LiI (Fm-3m) by PBE+D3 → highest Γ-point phonon frequency including LO-TO splitting 292 cm⁻¹, zone-center LO phonon frequency 292 cm⁻¹
tetragonal Rb2MnI5 (I4mm) by r²SCAN with spin–orbit coupling → local orbital moment on Mn for spin quantisation along the a axis 0.055 μ_B
Cu4NiSe4 (I-42m) by r²SCAN with spin–orbit coupling → magneto-crystalline anisotropy energy density K_MCA 0.034 MJ/m³, E_MCA 0.035 meV per magnetic atom
tetragonal CaPtAuGe2 (P4/nmm) by r²SCAN → principal EFG component Vzz at the Au site -2.15 ×10²¹ V/m², EFG asymmetry parameter η at the Au site 0.00, Au NQCC (absolute value) 28.4 MHz, frequency of the uppermost Au NQR line 14.2 MHz
monoclinic K2CrPu2Se6 (C2/m) by HSE06 → computed energy gap 0.82 eV
rhombohedral BiSbTeSe2 (R3m) by PBE0 → computed Eg (direct) 1.54 eV; vs lab value: BiSbTeSe2 (tetradymite solid solution, R-3m): band gap = 0.3 eV (77 K, scanning tunneling spectroscopy)
tetragonal LaCoGaN (P4/nmm) by r²SCAN with spin–orbit coupling → local orbital moment on Co for spin quantisation along the a axis 0.045 μ_B
K2FeF5 (C2/m) by r²SCAN with spin–orbit coupling → m_orb(Fe) for M ∥ b 0.012 μ_B, Fe orbital moment for magnetization along [1 0 −0.11] 0.012 μ_B
P-62m TaN(10-10) on F-43m CdTe(110) by r²SCAN+rVV10 with HSE06 band edges (remark: this method failed a lab check: a barrier's change between two metals on one substrate) → electron Schottky barrier 0.06 eV, hole Schottky barrier 1.23 eV
rhombohedral YSc2Au4Zn (R-3m) by r²SCAN → elastic tensor component C44 3.7 GPa, elastic tensor component C14 -1.8 GPa
normal spinel Mg2TiO4, aluminum at the titanium position (AlTi), defect formation energy minimized over growth conditions by r²SCAN with HSE06 band edges (remark: further charges may be stable) → formation energy E_f of the defect with charge 0 for a Fermi level at the top of the valence band 1.76 eV
monoclinic Mo6Ni3IrN2 (P21), 193Ir Mössbauer effect by r²SCAN → ΔEQ(Ir) 0.24 mm/s, principal EFG component Vzz at the Ir site 1.47 ×10²¹ V/m², EFG asymmetry parameter η at the Ir site 0.68
YPd5Au2 (Pbam), 197Au Mössbauer spectrum by r²SCAN → ΔEQ(Au) -0.93 mm/s, principal EFG component Vzz at the Au site -8.55 ×10²¹ V/m², EFG asymmetry parameter η at the Au site 0.36
amorphous Ta2O5, Ni on Ta's site by HSE06 (remark: this method failed its lab check; a learned potential made the glass) → σ of ε(-2/-3) − E_VBM over sites 0.19 eV
monoclinic Tl3BS3 (P21/m), interstitial boron (B_i), defect formation energy minimized over growth conditions by r²SCAN with HSE06 band edges (remark: further charges may be stable) → formation energy E_f of the defect with charge +3 for a Fermi level at the top of the valence band -0.24 eV, formation energy E_f of the defect with charge +2 for a Fermi level at the top of the valence band 0.65 eV, formation energy E_f of the defect with charge +1 for a Fermi level at the top of the valence band 1.36 eV, formation energy E_f of the defect with charge 0 for a Fermi level at the top of the valence band 2.50 eV, formation energy E_f of the defect with charge -1 for a Fermi level at the top of the valence band 3.86 eV
monoclinic Bi14Mo5O36 (C2), vanadium at the molybdenum position, 4c position, (x, y, z) = (0.16, 0.52, 0.9), growth chemical potentials minimizing the defect's E_form by r²SCAN with HSE06 band edges (remark: further charges may be stable) → midgap formation energy 0.21 eV
orthorhombic TlPbIrO4 (Imma), 193Ir Mössbauer effect by r²SCAN → ΔEQ(Ir) -1.14 mm/s, principal EFG component Vzz at the Ir site -7.16 ×10²¹ V/m², EFG asymmetry parameter η at the Ir site 0.41
trigonal CaAu2ZnGa2 (P-3m1) by r²SCAN → Au NQCC (absolute value) 181 MHz, frequency of the uppermost Au NQR line 90.6 MHz
tetragonal CrFeRu2 (P4/mmm) by r²SCAN with spin–orbit coupling → magneto-crystalline anisotropy energy density K_MCA -0.73 MJ/m³, E_MCA -0.12 meV per magnetic atom
CdZn4Te5 (P3m1), electrons by r²SCAN with spin–orbit coupling → peak thermoelectric power factor per relaxation time at 300 K 1.7 ×10¹⁰ W/(m K² s)
orthorhombic Ta3VRu4 (Pmmm) by r²SCAN with spin–orbit coupling → magneto-crystalline anisotropy energy density K_MCA 0.055 MJ/m³, E_MCA 0.042 meV per magnetic atom
tetragonal V4Pt5Au (P4/mmm) by r²SCAN with spin–orbit coupling → magneto-crystalline anisotropy energy density K_MCA -1.12 MJ/m³, E_MCA -0.26 meV per magnetic atom
Hg2P2O7·2H2O (P-1), H vacancy, site 2i at 0.42 0.96 0.25 by r²SCAN with HSE06 band edges → number of unpaired electrons in the +2 charge state 1, number of unpaired electrons in the +1 charge state 0.00, number of unpaired electrons in the 0 charge state 1, number of unpaired electrons in the -1 charge state 0.00
PdAu2 (I4/mmm) by r²SCAN → principal EFG component Vzz at the Au site -0.47 ×10²¹ V/m², EFG asymmetry parameter η at the Au site 0.00